First-principles data

compound	space group	system	method	work function [eV]	measured
In	I4/mmm	(103) surface	DFT-r2SCAN	3.97	In (I4/mmm): work function 4.12 eV
Bi₄As₂S₃(0001) surface	R3̄m, #166	-	r²SCAN+rVV10	5.43	-
ThNbGe₂(103) surface	Pnma, #62	-	r²SCAN+rVV10	3.95	-
Hf₂CoAl₃(101̄0) surface	P6₃/mmc, #194	-	DFT-r2SCAN	3.87	-